Calculated properties

r2SCAN with independent particles and HSE06's gap, where absorption reaches 1 per μm predicts that LaBi$_7$Ti$_6$O$_{24}$ in #1 (remark: by direct transitions alone, 0.46 eV above the indirect gap) has a photon energy at which absorption reaches 1 per μm of 4.29 eV.

DFT (r2SCAN) predicts that Gd$_3$WO$_6$(BO$_3$) in #173 (remark: the magnetic order is undecided) has a largest atomic moment of 6.86 μB, a magnetisation of 0.48 T and a lead of parallel spins over the best other order of 0.0 meV per magnetic atom. When it is measured, the ordered moment is 7 μB (for Gd, 0.4 K, SQUID magnetometry).

DFT (r2SCAN) gives La$_2$N in #166 (wavelength: 633, thickness: 10) a yellowness b* of 30, a chroma C* of 31, a share of sunlight that a flat surface absorbs of 44 %, a transmittance of daylight through a film 10 nm thick of 44 %, a width of the hyperbolic range of photon energy of 0.00 eV and a contrast of the reflectance between polarisations at 633 nm of 11 points.

DFT (r2SCAN) predicts that La$_6$FeSn$_2$ in #189 has a net magnetic moment of 0.00 μB per atom.

DFT (r2SCAN) predicts that MgPt$_7$ in #225 has a net magnetic moment of 0.00 μB per atom.

hybrid DFT (HSE06) predicts that Li$_2$Ti$_2$O$_5$ in #37 has a net magnetic moment of 0.00 μB per atom.

DFT (r2SCAN) gives Er$_2$NiS in #63 (remark: 4f moments left out) a net magnetic moment of 0.00 μB per atom.

DD-r2SCANH with spin-orbit coupling gives TaNbO$_2$N$_2$ in #4 an excess of the least direct gap over the band gap by DD-r2SCANH of 0.18 eV.

a fit to the RPA's screening (on r2SCAN's bands) predicts that BaHgO$_2$ in #166 has an inverse range of the screening of 1.25 Å⁻¹.

DFT (r2SCAN) predicts that CaBeP in #194 has a formation energy of -0.86 eV per atom.

DFT (r2SCAN) gives LiMgAlMo$_3$O$_{12}$ in #33 (temperature: 300) a share of the heat-carrying phonons' scattering that is by four-phonon collisions at 300 K by the Boltzmann equation in r2SCAN of 36.3 % and a free path beyond which half of the heat is carried at 300 K by the Boltzmann equation in r2SCAN of 8.4 nm.

DFT (r2SCAN) predicts that AgZn$_2$InS$_4$ in #121 has a density of 4.56 g/cm³, an energy above competing phases of 18 meV/atom and a cohesive energy of 3.25 eV/atom.

hybrid DFT (HSE06) gives Ge$_3$As$_2$Te$_6$ in #166 a calculated least direct gap of 0.54 eV.

DFT (r2SCAN) gives the (20-1) surface of WAs2 in C2/m a surface energy of 0.57 J/m².

Boltzmann equation in r2SCAN+U, with As's mass set to 28.1 predicts that Cu5O2(AsO4)2 in P-1 (temperature: 300, mass of: As, mass: 28.1) has a mean width of the phonons, as a share of their frequency, at 300 K by the Boltzmann equation in r2SCAN+U, with one element's mass changed of 3.96 %, a share of the lattice thermal conductivity that is tunnelling between modes at 300 K by the Boltzmann equation in r2SCAN+U, with one element's mass changed of 16.33 %, a share of the heat-carrying phonons' scattering that is by four-phonon collisions at 300 K by the Boltzmann equation in r2SCAN+U, with one element's mass changed of 23.4 % and a free path beyond which half of the heat is carried at 300 K by the Boltzmann equation in r2SCAN+U, with one element's mass changed of 27.4 nm.

HSE06+D3 predicts that Sr$_3$Bi$_2$Te$_2$S$_4$ in #166 (remark: with a line 90% as strong at 204 cm⁻¹) has a frequency of the strongest infrared line in HSE06 of 188 cm⁻¹.

DFT (r2SCAN) gives the (1 1 $\bar{3}$) facet of Sc$_5$Ge$_2$ in #15 a surface energy of 1.38 J/m².

DFT (r2SCAN) predicts that Y$_4$RuIn$_3$ in #123 has a shear modulus of 27 GPa and a Young's modulus of 72 GPa.

DFT (r2SCAN) gives the (1 1 1) facet of B2 YRh a work function of 3.29 eV.

r2SCAN+rVV10 predicts that the (130) surface of Sc11Rh4In9 in Cmmm has a surface energy of 1.62 J/m².

DFT (r2SCAN) predicts that the (11-21) surface of CdZn4O5 in P3m1 has a surface energy of 1.04 J/m².

DFT (PBEsol) gives La2YSb2 in P4/mbm a net magnetic moment of 0.00 μB per atom.

r2SCANh gives MgHgSi2As4 in I-4 a static dielectric constant of 13.7.

DFT (r2SCAN) predicts that the (1 1 1) facet of NbVCo in #38 has a surface energy of 2.88 J/m².

r2SCAN+U predicts that CaCu$_3$O$_4$ in #223 has a free path beyond which half of the heat is carried at 300 K by the Boltzmann equation in r2SCAN+U of 57.9 nm and a share of the heat-carrying phonons' scattering that is by four-phonon collisions at 300 K by the Boltzmann equation in r2SCAN+U of 4.0 %.

a search for other structures (r2SCAN+rVV10, from learned potentials' guesses) gives Hf$_3$Ir in #121 a height above the crystal of the lowest other structure that a search finds of 36 meV per atom.

DFT (r2SCAN) gives Hf5Si3N in P63/mcm a volume of 16.2 Å³ per atom.

an optimally tuned hybrid with spin-orbit coupling gives BeGeP$_2$ in #122 a calculated band gap of 1.64 eV.

DFT (r2SCAN) predicts that the (2-1-12) surface of Fe10Al6B in P-31m has a work function of 4.31 eV.

DFT (r2SCAN) gives Sc$_5$SbSe$_4$ in #71 a shear modulus of 45 GPa and a Young's modulus of 114 GPa.

DFT (r2SCAN) predicts that Hf$_2$AlSi$_2$ in #71 has a volume of 16.6 Å³ per atom.

DFT (r2SCAN) gives the (0 0 1) facet of La$_5$IrS$_4$ in #87 a work function of 2.70 eV.